Simulation summary

PET-MAD-S 1.6 (machine-learned potential) predicts that VZr2NbSi4 (Pmmm) has a ΔHf of -0.35 eV per atom.
GGA-PBEsol gives SrCd2F6 (P-3m1) (on the lattice of SrCa2F6) a shear modulus (VRH average) of 28.25 GPa, an E_Hill of 76.46 GPa, a stiffness matrix element C11 of 118.8 GPa, a stiffness matrix element C12 of 67.83 GPa and a stiffness matrix element C13 of 71.59 GPa.
GGA-PBE gives a two-dimensional (2D) nanosheet of CuAlI4 (+1% biaxial strain in its plane) a hole effective mass mh* harmonically averaged over directions of 0.892 m_e, a strain energy per atom of 1.170 meV per atom and a mean in-plane 2D stress (positive = tensile) of 0.389 N/m.
PBE+D3(BJ) gives Ge4SSe7 (C2) (remark: doubtful: it relaxed to a cell whose proportions differ from the given one's by over 8%) a mean atomic volume of 26.0 Å³/atom.
GGA-PBEsol gives a sheet of SnGeSSe (+1% biaxial strain in its plane) (remark: doubtful) a conduction band minimum below the vacuum level of 3.91 eV.
GGA-PBE predicts that HfZrNi6 (P-6m2) (+1% uniaxial strain along [11-20]) (remark: doubtful) has a uniaxial normal stress (compression negative) of 2.103 GPa.
SevenNet-l3i5 (machine-learned potential) predicts that WTeO6 (P4mm) has a bulk modulus of 161 GPa.
r²SCAN predicts that ScAgTi2O6 (I-42m) has a ΔHf of -2.87 eV per atom.
GFN1-xTB (tight binding) gives rhombohedral bismuth selenide (R-3m) (at 6 GPa) (remark: without LO-TO splitting) a highest phonon wavenumber at q = 0 (without LO–TO splitting) of 221 cm⁻¹. When Bi2Se3 (R-3m) at ambient pressure is measured, the highest zone-centre phonon is 177.7 cm⁻¹ (4 K, Raman scattering).
r²SCAN predicts that Sc2InAlO6 (R3) has a mean atomic volume of 11.1 Å³/atom.
GGA-PBE predicts that Fe2InO4 (R-3m) (spins ferromagnetic) has a magnetization M of 1.29 μB/atom.
PW91 predicts that V6AsN2 (P312) has a calculated band gap Eg of 0.00 eV.
PET-OMAD-S (machine-learned potential) predicts that K2TaNbO6 (P4/mmm) (+3.6% shear strain between [001] and [100]) has a strain energy per atom of 4.668 meV per atom and a σ_shear of 3.284 GPa.
PET-OMAD-S+D3(BJ) (machine-learned potential) predicts that Li2SbBiO6 (R3) has a bulk modulus of 79 GPa.
PET-OMat-S (machine-learned potential) predicts that Ca3SiTe (P-6m2) has a ΔHf of -0.76 eV per atom.
GGA-PBEsol gives Sc4RuZnGa2 (R-3m) (-0.75% uniaxial strain along [0001]) a mean atomic volume of 17.4 Å³/atom.